With r²SCAN with HSE06 band edges, we obtain for Ca vacancy in Ca2SnO4 (space group Pbam) (remark: further charges may be stable) a zero-phonon line energy E_ZPL for capture of an electron by the defect with charge -1 of 2.85 eV, a d_FC (electron capture, initial charge state -1) of 1.15 eV, an average phonon energy ⟨ħω⟩ for electron trapping at a defect of charge -1 of 52 meV, a lower-bound estimate of the Huang–Rhys parameter S for electron trapping in charge state -1 of 22.1, a classical barrier for nonradiative electron capture in the -1 charge state of 0.63 eV and a luminescence band maximum for radiative capture of an electron by the defect with charge -1 of 1.71 eV.

Calculations on a Mg antisite on the Ge site in chalcopyrite MgGeSb2 (at the chemical potential limit most favorable to the defect) with r²SCAN+rVV10 with HSE06 band edges (remark: further charges may be stable) yield a formation energy at the VBM for charge state -1 of 1.53 eV and a formation energy at the VBM for charge state -2 of 1.75 eV.

Calculations on BiTa7O19 (space group P-6c2, hexagonal) with r²SCAN yield an average volume per atom of 12 Å3/atom. Experimentally, it has a volume of 12.43 Å³/atom (diffraction).

With r²SCAN+rVV10, we obtain for Pd2CrTe6 (space group C2/m) an exfoliation energy per unit area of 24.9 meV/Å^2, a per-atom exfoliation energy of 111 meV atom⁻¹, an exfoliation energy from a more stable stacking of 31.1 meV/Å^2, a density of states D(E_F) of the free-standing layer of 0.19 per eV per atom and a monolayer work function of 5.06 eV.